DFT results

Q: What does MACE-MPA-0 (machine-learned potential) give for hexagonal Ir$_{6}$MoSi$_{6}$ in P6/mmm (remark: without LO-TO splitting)?
A: The highest zone-center phonon frequency is 482 cm-1.

Task: estimate the Stillinger-Weber (force field) result for monoclinic ordered Hg$_{0.25}$Zn$_{0.75}$Se$_{0.25}$S$_{0.25}$Te$_{0.5}$ in Cm (remark: without LO-TO splitting).
Answer: highest zone-center phonon frequency 404 cm-1

Task: estimate the PBEsol result for Pd2Si in Fm-3m (+1.5% biaxial strain in the (001) plane, other dimensions held) (remark: without LO-TO splitting).
Answer: highest zone-center phonon frequency 306 cm-1

Task: estimate the PET-MAD-S 1.6 (machine-learned potential) result for Ga5InSb6 in P3m1 (remark: without LO-TO splitting).
Answer: highest zone-center phonon frequency 221 cm-1

Q: What does LDA give for CuPt-ordered InGaSb2 in R3m (+1% biaxial strain in the (0001) plane) (remark: without LO-TO splitting)?
A: The highest zone-center phonon frequency is 206 cm-1.

Q: What does PBE+D4 give for trigonal Ag$_{3}$IBr$_{2}$ in P$\bar{3}$m1 (remark: without LO-TO splitting)?
A: The highest zone-center phonon frequency is 128 cm-1.

Q: What does SevenNet-l3i5 (machine-learned potential) give for tetragonal Na$_{2}$SrTa$_{2}$Te$_{7}$ in I4/mmm (remark: without LO-TO splitting)?
A: The highest zone-center phonon frequency is 172 cm-1.

Q: What does PET-OMat-S (machine-learned potential) give for orthorhombic Re$_{3}$Fe$_{3}$Pt$_{2}$ in Amm2 (remark: without LO-TO splitting)?
A: The highest zone-center phonon frequency is 222 cm-1.

Q: What does PBE+D3(BJ) give for monoclinic Se$_{2}$S in C2 (under biaxial strain of -2% in the (001) plane) (remark: without LO-TO splitting)?
A: The highest zone-center phonon frequency is 299 cm-1.

Q: What does PET-MAD-S 1.6 (machine-learned potential) give for tetragonal Au$_{2}$PdIn in P4/mmm (under biaxial strain of -3% in the (001) plane) (remark: without LO-TO splitting)?
A: The highest zone-center phonon frequency is 174 cm-1.

Task: estimate the PET-OMAD-S (machine-learned potential) result for K4P3I3 in Cm (remark: without LO-TO splitting).
Answer: highest zone-center phonon frequency 811 cm-1

Q: What does PBEsol give for trigonal zinc silicon nitride (ZnSiN$_{2}$) in P3m1 (under biaxial strain of +0.75% in the (0001) plane) (remark: without LO-TO splitting)?
A: The highest zone-center phonon frequency is 994 cm-1.

Q: What does r2SCAN give for rhombohedral ordered Sc$_{0.5}$In$_{0.5}$N in R$\bar{3}$m (pressurized to 8 GPa) (remark: without LO-TO splitting)?
A: The highest zone-center phonon frequency is 629 cm-1.

Q: What does LDA give for tetragonal ordered Na$_{0.5}$Li$_{0.5}$Br in P4/mmm (same cell size and shape as NaLiCl$_{2}$) (remark: without LO-TO splitting)?
A: The highest zone-center phonon frequency is 291 cm-1.

Task: estimate the CHGNet 0.3.0 (machine-learned potential) result for Ba2FeTaO6 in P4/mmm (remark: not the ground state; without LO-TO splitting).
Answer: highest zone-center phonon frequency 616 cm-1

Q: What does GFN1-xTB (tight binding) give for Al4PAs2Sb in Pm (-0.75% biaxial strain in the (010) plane) (remark: without LO-TO splitting)?
A: The highest zone-center phonon frequency is 431 cm-1.

Q: What does EAM (force field) give for A15 Ti$_{3}$Au (under biaxial strain of +1.6% in the (001) plane) (remark: without LO-TO splitting)?
A: The highest zone-center phonon frequency is 383 cm-1.

Q: What does SevenNet-l3i5 (machine-learned potential) give for In2PSb in P3m1 (+1% uniaxial strain along [0001]) (remark: without LO-TO splitting)?
A: The highest zone-center phonon frequency is 298 cm-1.

Task: estimate the PBE result for trigonal ordered Cd$_{0.5}$Zn$_{0.5}$S in P3m1 (remark: without LO-TO splitting).
Answer: highest zone-center phonon frequency 320 cm-1

Q: What does GFN1-xTB (tight binding) give for Al4PAs3 in I-42m (remark: without LO-TO splitting)?
A: The highest zone-center phonon frequency is 396 cm-1.

Q: What does PBE+D3(BJ) give for monoclinic ordered W$_{0.5}$Mo$_{0.5}$SSe in Cm (remark: without LO-TO splitting)?
A: The highest zone-center phonon frequency is 429 cm-1.

Q: What does PET-OMat-S (machine-learned potential) give for cubic HfPb in Pm$\bar{3}$m (remark: without LO-TO splitting)?
A: The highest zone-center phonon frequency is 105 cm-1.

Q: What does SevenNet-l3i5 (machine-learned potential) give for tetragonal Ba$_{2}$LuAg$_{3}$O$_{6}$ in P4/mmm (remark: without LO-TO splitting)?
A: The highest zone-center phonon frequency is 675 cm-1.

Q: What does MACE-MPA-0 (machine-learned potential) give for Mg2HfSiO6 in Cc (remark: without LO-TO splitting)?
A: The highest zone-center phonon frequency is 935 cm-1.

Q: What does MACE-MPA-0+D3(BJ) (machine-learned potential) give for Pb3Si3N8 in Pm (remark: without LO-TO splitting)?
A: The highest zone-center phonon frequency is 875 cm-1.

Task: estimate the GFN1-xTB (tight binding) result for SnGeSi14 in P-42m (remark: without LO-TO splitting).
Answer: highest zone-center phonon frequency 462 cm-1

Q: What does PET-OMat-S (machine-learned potential) give for CsCl-type thorium monophosphide (remark: without LO-TO splitting)?
A: The highest zone-center phonon frequency is 188 cm-1.

Task: estimate the PET-OMat-S (machine-learned potential) result for rhombohedral MnCo$_{3}$Ni in R3m (remark: without LO-TO splitting).
Answer: highest zone-center phonon frequency 269 cm-1

Q: What does PET-MAD-S 1.6 (machine-learned potential) give for rhombohedral CuBiTe$_{2}$ in R3m (remark: without LO-TO splitting)?
A: The highest zone-center phonon frequency is 180 cm-1.

Q: What does SevenNet-l3i5 (machine-learned potential) give for Na2KTlF6 in Fm-3m (remark: without LO-TO splitting)?
A: The highest zone-center phonon frequency is 486 cm-1.

Task: estimate the GFN1-xTB (tight binding) result for GeSi3 in P-6m2 (remark: without LO-TO splitting).
Answer: highest zone-center phonon frequency 442 cm-1
When Si0.75Ge0.25 (diamond-type random alloy, Fd-3m) is measured, the highest zone-centre phonon is 502 cm⁻¹ (film, 300 K, Raman scattering).

Q: What does MACE-MPA-0 (machine-learned potential) give for cubic ordered Na$_{0.75}$Li$_{0.25}$Cl in P$\bar{4}$3m (remark: without LO-TO splitting)?
A: The highest zone-center phonon frequency is 273 cm-1.